PET-OMAD-S (machine-learned potential) gives Nb2PbC (P63/mmc) a G_Hill of 65.94 GPa, an E_Hill of 171.4 GPa, an elastic constant C11 of 243.7 GPa, an elastic constant C12 of 85.27 GPa, an elastic constant C13 of 108.8 GPa and an elastic constant C33 of 192.9 GPa.

HSE06+D3(BJ) gives CH8N4O4Se (P-1) a calculated band-gap energy of 6.1 eV.

r²SCAN+D3(BJ) gives C3H6N6O5 (P21/c) (at 3 GPa) (remark: doubtful) a mh* (harmonic average over directions) of 5.965 m₀.

rSCAN predicts that TlGeSbBr6 (P312) has an E_f of -0.8 eV atom⁻¹.

optPBE-vdW predicts that Hf3Co3Cu4 (P3m1) has a density of states within about 0.2 eV of the Fermi energy of 0.995 states/eV per atom, a spin polarisation near the Fermi level of -40.75 % and a largest local spin magnetic moment μ_spin of 1.715 μ_B.

rev-vdW-DF2 predicts that CaS2C2O6F6 (R-3) ((0001) plane strained biaxially by -1.2%) (remark: doubtful) has a mh* (harmonic average over directions) of 4.903 m₀.

MACE-MPA-0+D3(BJ) (machine-learned potential) predicts that ordered Cd0.25Hg0.25Zn0.5Te (Pm) (Pm site ordering, fraction of unlike pairs = 46%) has a mean atomic volume of 32 Å³ per atom.

SOGGA11 gives Rh4CuAl5 (P4/mmm) ((001) plane strained biaxially by -2.4%) (remark: doubtful) a density of states within about 0.2 eV of the Fermi energy of 0.281 states/eV per atom.

DFT (PBEsol) gives CuIrSnSe4 (Imma) a mean atomic volume of 21 Å³ per atom.

DFT-LDA predicts that MoTlF6 (Fm-3m) has a net magnetization of 0.1 Bohr magnetons per atom.

r2SCAN meta-GGA gives Co3Si (P63/mmc) (+3% uniaxial strain along [1-100]) a cell parameter a of 4.993 Å, a c of 3.884 Å, a crystal density of 8.274 g/cc, a nearest-neighbor distance averaged over all atoms of 2.410 Å, a shortest Co nearest-neighbour distance of 2.409 Å and a distance from cobalt to the furthest atom in its first coordination sphere of 2.507 Å. In the lab, unstrained Co3Si (P63/mmc) shows a = 4.98, c = 4.07 Å (powder).

evGW@r²SCAN predicts that ordered K0.5Na0.5Zn0.5Cd0.5Sb0.5As0.5 (P3m1) has a calculated band-gap energy of 0.9 eV.

r2SCAN meta-GGA gives Mo4Cu3O12 (Im-3) a mean atomic volume of 11 Å³ per atom.

r2SCAN meta-GGA gives VPdAu (Pmmm) a distance from palladium to the furthest atom in its first coordination sphere of 2.836 Å.

WC gives FeNi9Cu2 (P4/mmm) a net magnetization of 0.6 Bohr magnetons per atom.

HSE06 hybrid DFT gives BaZrO3 (I4/mcm) (remark: doubtful: two programs disagree under PBEsol) a G_Hill of 97.50 GPa, an E_Hill of 243.1 GPa, an elastic constant C44 of 86.67 GPa, a Poisson's ratio (Hill) of 0.247, a polycrystalline longitudinal sound velocity of 6.821 km/s and a S-wave velocity of the polycrystalline material of 3.954 km/s. Experimentally, BaZrO3 (Pm-3m) has a shear modulus of 103 GPa, a Young's modulus of 243 GPa and a Poisson's ratio of 0.237 (polycrystal, 96% dense, 298 K).

HISS predicts that urea (CH4N2O) (P-421m) (3 GPa) has a calculated band-gap energy of 7.7 eV. In experiments on CH4N2O (P-421m) at ambient pressure, the optical gap is 6.18 eV (optical data).

DFT (PBEsol) predicts that CsCl-type YZn has a mean atomic volume of 22 Å³ per atom. In the lab, it shows a volume of 22.56 Å³/atom (diffraction).

rVV10 gives C6H4BrNO (P21) (1 GPa) (remark: without LO-TO splitting) a maximum zone-center phonon frequency (no LO-TO splitting) of 3162 1/cm.

rVV10 gives C10H8I2N2Pd (C2/c) an E_f of -0.1 eV atom⁻¹.

PBEsol+DMFT gives Mn5Fe2Pt3 (P4/mmm) a largest screened d-shell local moment in the paramagnetic phase of 3.909 μ_B and a maximum equal-time d-shell moment of 4.019 μ_B.

HSE06+D3 predicts that HfSe3 (P21/m) (+0.75% uniaxial strain parallel to [010]) has a cell parameter a of 5.362 Å, a lattice constant b of 3.737 Å, a c of 9.584 Å, a crystal density of 7.243 g/cc, a nearest-neighbor distance averaged over all atoms of 2.522 Å and a shortest Se nearest-neighbour distance of 2.342 Å. When HfSe3 (P21/m) is measured, a = 5.379 Å (295 K, powder X-ray diffraction, on the paper's own axes).

r2SCAN meta-GGA gives PdAg2Cu3Sn6 (P3m1) (+1% uniaxial strain along [0001]) a cell parameter a of 4.177 Å, a c of 16.23 Å, a crystal density of 8.295 g/cc, a nearest-neighbor distance averaged over all atoms of 2.670 Å, a shortest Pd nearest-neighbour distance of 2.650 Å and a distance from palladium to the furthest atom in its first coordination sphere of 2.855 Å.

DFT (PBEsol) gives KYbBr3 (Pm-3m) (remark: 4f levels left out) a calculated minimum direct band gap of 4.147 eV.